First-principles data

In experiments on C16H22N2O20P4Zn3 (P-1), the volume is 10.04 Å³/atom (295 K, diffraction).
Q: What does r2SCAN+rVV10 give for C₁₆H₂₂N₂O₂₀P₄Zn₃ [P1̄]?
A: The average volume per atom is 10 A^3/atom.

Task: estimate the r2SCAN result for SrCu₃O₄ [Cmmm].
Answer: G 46.3 GPa, E 120 GPa, Poisson's ratio ν 0.30, theoretical density 5.35 g/cm3, bulk modulus 69.8 GPa and universal anisotropy index A^U 5.0